compound; space group; system; functional; remark; result; observed
ScAgO2; P63/mmc; neutral Ag-on-Sc antisite, 32-atom cell; HSEsol; -; "calculated widest gap near the Fermi level 2.128 eV; calculated gap between filled and empty levels 0.000 eV"; undoped ScAgO2 (R-3m): optical gap 3.8 eV (powder, diffuse reflectance)
monoclinic lanthanum tantalate; -; neutral missing O atom (site 1 of 4), simulation box of 24 atoms; HSE06@PBE; -; "calculated widest gap near the Fermi level 3.879 eV; calculated gap between filled and empty levels 1.372 eV"; -
Zn2MgO3; P3m1; neutral missing O atom (site 3 of 6), simulation box of 36 atoms; HSEsol; -; "calculated widest gap near the Fermi level 2.044 eV; calculated gap between filled and empty levels 2.044 eV"; Zn2MgO3 (alloy, P63mc): band gap 3.99 eV (film, optical transmission)
AlInZnO4; Imma; Cd substituting for In, 1/4 substitution; DFT-HSE06; -; "calculated widest gap near the Fermi level 2.822 eV; calculated gap between filled and empty levels 0.000 eV; net spin moment of the cell 1 μB; largest spin moment on one atom 0.129 μB"; -
ordered Mg0.25Zn0.75O; R3m; neutral missing O atom (site 1 of 4), simulation box of 32 atoms; DFT-PBE; -; "calculated widest gap near the Fermi level 1.279 eV; calculated gap between filled and empty levels 1.279 eV"; Mg0.25Zn0.75O (alloy, P63mc): band gap 3.83 eV (film, optical absorption)
ordered PbS0.2Se0.8; Immm; -; DFT-r2SCAN; -; "calculated widest gap near the Fermi level 0.672 eV; calculated gap between filled and empty levels 0.672 eV"; -
MgZnO2; P3m1; -; HSE06@PBE; -; "calculated widest gap near the Fermi level 3.439 eV; calculated gap between filled and empty levels 3.439 eV"; MgZnO2 (alloy, P63mc): band gap 4.5 eV (film)
BiCdO2Br; P21/m; neutral Cd self-interstitial, simulation box of 30 atoms; DFT-HSE06; doubtful; calculated widest gap near the Fermi level 1.711 eV; BiCdO2Br (alloy, I4/mmm): band gap 2.76 eV (nanostructure, diffuse reflectance)
boron phosphide (BP); R3m; O substituting for P, 1/25 substitution; DFT-PBEsol; doubtful: the moment doesn't fit the electron count, so bands are partly filled on this k-mesh; "calculated widest gap near the Fermi level 0.621 eV; calculated gap between filled and empty levels 0.000 eV"; undoped BP (zinc blende, F-43m): band gap 2.0 eV
Sc2GaAlO6; R3; -; r²SCAN+rVV10; -; "calculated widest gap near the Fermi level 5.080 eV; calculated gap between filled and empty levels 5.080 eV"; -
Be3Cd3S5Se; P3m1; neutral missing Be atom (site 3 of 3), simulation box of 36 atoms; DFT-r2SCAN; doubtful: the moment doesn't fit the electron count, so bands are partly filled on this k-mesh; "calculated widest gap near the Fermi level 1.851 eV; calculated gap between filled and empty levels 0.000 eV"; -
ZnCd2S2Se; P3m1; Au substituting for Zn, 1/4 substitution; HSE03; -; "calculated widest gap near the Fermi level 1.297 eV; calculated gap between filled and empty levels 0.000 eV"; -
Bi2Mg2Ba; P-3m1; -; WC; -; "calculated widest gap near the Fermi level 0.447 eV; calculated gap between filled and empty levels 0.447 eV"; -
ordered In0.5Al0.5N; Cm; Si substituting for Al (site 2 of 3), with 16.7% silicon; SCAN; -; "calculated widest gap near the Fermi level 1.314 eV; calculated gap between filled and empty levels 0.000 eV"; In0.5Al0.5N (alloy, wurtzite, P63mc): optical gap 2.56 eV (film, sputtered on sapphire, degenerate n-type 10^20-10^21 cm-3, Burstein-Moss shifted)
ordered Al0.2Ga0.8As; I-4; S substituting for As (next to 4 Ga), 1/15 substitution; DFT-r2SCAN; -; "calculated widest gap near the Fermi level 1.151 eV; calculated gap between filled and empty levels 0.000 eV"; Al0.2Ga0.8As (alloy, F-43m): band gap 1.7 eV (film, host layers of quantum well solar cell)
ordered Ga0.25Al0.75N; P-43m; neutral missing Ga atom, simulation box of 32 atoms; DFT-PBEsol; -; "calculated widest gap near the Fermi level 2.617 eV; calculated gap between filled and empty levels 0.592 eV"; Ga0.25Al0.75N (alloy, wurtzite, P63mc): band gap 5.25 eV (film, 300 K, deep-UV photoluminescence)